First-principles data

Task: estimate the DFT-r2SCAN result for the Co$_{13}$Ir$_{2}$ (1$\bar{2}$1) surface (space group P$\bar{1}$).
Answer: surface energy per unit area 2.3 J m-2

Q: What does PBE0 give for SmScO3 (space group Pnma) (remark: 4f levels left out)?
A: The calculated bandgap is 7.0 eV.
Experiment gives SmScO3 (Pnma) a band gap of 5.55 eV (film, ellipsometry).

Q: What does DFT-r2SCAN give for the Sc$_{2}$BiSe (10$\bar{1}$0) surface (space group P6$_{3}$/mmc)?
A: The surface energy per unit area is 0.7 J m-2.

Q: What does DFT-r2SCAN give for Ag$_{2}$SiSe$_{3}$ (space group Cc)?
A: The magnetic moment is 0.0 Bohr magnetons per atom.